Formula, Space group, Theory, Remark, Magnetization M [μB/atom], experimental value
Ba3P4, Fdd2, DFT (r2SCAN), -, 0.00, -
cubic HfSrO3, -, hybrid DFT (HSE06), -, 0.00, -
VBaCl3, P21/m, r2SCAN+U, -, 0.00, -
InNiCl3, Pm-3m, HSE06+D3, -, 0.00, -
Ni2HoGe2, I4/mmm, DFT (r2SCAN), 4f moments left out, 0.00, -
Co3ZnGe2, P6/mmm, DFT (r2SCAN), -, 0.00, -
Al3Sc3LiSi2, Amm2, DFT (PBE), -, 0.00, -
cubic BaFeO3, Pm-3m, r2SCAN+rVV10, -, 0.80, "saturation moment per atom = 0.7 μB (cubic perovskite, powder, in a saturating field, magnetisation)"
PbAl2O4, Cm, DFT (PBE), -, 0.00, -
RaBa3Nb2O9, P3, DFT (PBEsol), -, 0.00, -
CoK2Cl6, Fm-3m, r2SCAN+U, the magnetic order is undecided, 0.33, -
perovskite CrCaO3, -, DFT (r2SCAN), -, 0.00, -
Ru2VTi, Fm-3m, DFT (PBEsol), -, 0.00, -
FeCuCl4, P-42c, r2SCAN+U, -, 0.00, -
Ta2Hf2La2N5, R3m, DFT (r2SCAN), -, 0.00, -
AuK2Sb, Cmcm, r2SCAN+rVV10, -, 0.00, -